DFT results

wurtzite BeTe in P63mc
functional: GFN1-xTB (tight binding)
average volume per atom: 21 Å^3/atom

SnSiGeO6 in P1, (001) biaxial strain, ε = -4.5%
functional: r²SCAN+rVV10
remark: doubtful
hole conductivity effective mass (directional harmonic mean): 6.452 m₀

linzhiite (iron disilicide)
functional: PET-OMat-S (machine-learned potential)
compression modulus: 173 GPa
expt.: bulk modulus = 182 GPa (α)

Tl6SeO6 in R-3
functional: mBJ
hole conductivity effective mass (directional harmonic mean): 1.319 m₀

cubic thallous bromide in Pm-3m, lattice fixed to that of TlI
functional: MS2
hole conductivity effective mass (directional harmonic mean): 0.534 m₀
expt.: unstrained TlBr (cubic, Pm-3m): hole mass = 0.7 m_e (polaron)

TaSiC2 in R3m
functional: DFT-r2SCAN
elastic Debye temperature θ_D: 525.8 K

TaMoS3Se in P3m1, (0001) biaxial strain, ε = +1%
functional: r²SCAN+D3(BJ)
mean density of states in a window of roughly ±0.2 eV centred on E_F: 0.422 states/eV per atom

NiV2O3F6 in Cc
functional: PBE+U
magnetic moment: 0.2 μ_B/atom

LiCaAlP2 in Pmmm
functional: DFT-PBE
formation energy from the elements: -0.3 eV/atom

ZnNb2Se6 in P42/mnm, external pressure of 6 GPa
functional: DFT-PBE
mean density of states in a window of roughly ±0.4 eV centred on E_F: 0.471 states/eV per atom

Th2SbPTe2 in P-4m2
functional: PBEsol+SOC
theoretical band gap: 0.0 eV

YIn5N6 in P2/m
functional: DFT-PBEsol
avg. NN distance at the In site (6 neighbors): 2.338 Å

MgZnO2 in R3m, +1.2% biaxial strain in the (0001) plane
functional: r²SCAN+D3(BJ)-ATM
min. optical phonon freq. at Γ (imag. as negative): 124.4 cm-1
orientationally averaged electronic relative permittivity ε_r,∞: 3.493
static refractive index n(0) averaged over directions: 1.869
extraordinary minus ordinary refractive index: -0.039

Hf2ZrNbO8 in C222
functional: DFT-r2SCAN
mean density of states in a window of roughly ±0.4 eV centred on E_F: 0.498 states/eV per atom

ordered In0.25Ga0.75N in P3m1
functional: PBE0@PBE
theoretical minimum direct band gap: 2.509 eV
expt.: In0.25Ga0.75N (alloy, P63mc): band gap = 2.55 eV (film, 105 nm, 295 K, optical transmission)

Cd2Zn2S3Se in P3m1, (0001) biaxial strain, ε = -1.5%
functional: PET-OMAD-S (machine-learned potential)
strain energy: 3.533 meV per atom
mean biaxial stress (tension positive): -1.691 GPa